compound & symmetry & functional & calculated band gap [eV] & experiment \\
\hline
Na$_{2}$MgTe$_{2}$ & Ibam, orthorhombic & HSE06 & 2.96 & - \\
tavorite LiFe(PO$_{4}$)(OH) & - & r2SCAN & 2.00 & - \\
Fe(OH)2F & Cc & HSE06 & 4.21 & - \\
PbBiO2F & P4/nmm & HSE06 & 2.32 & - \\
Mg(BF4)I & P42/ncm & PBEsol & 3.95 & - \\
Mn$_{2}$RuPd & Fm-3m, cubic & r2SCAN & 0.00 & - \\
Li$_{3}$TaO$_{4}$ & Pmn2$_{1}$, orthorhombic & an optimally tuned hybrid with spin-orbit coupling & 8.35 & Li3TaO4 (alloy, Fm-3m): band gap 4.65 eV \\
V$_{2}$MoO$_{8}$ & Cmm2, orthorhombic & HSE06 & 2.12 & - \\
LaMgSi & Pnma, orthorhombic & r2SCAN & 0.00 & - \\
CsAgSe & Cmcm & PBE & 1.61 & - \\
Fe$_{3}$Al$_{2}$Ge & P6/mmm, hexagonal & r2SCAN & 0.00 & - \\
CdInCl$_{3}$ & Pm-3m, cubic & HSE06 & 3.09 & - \\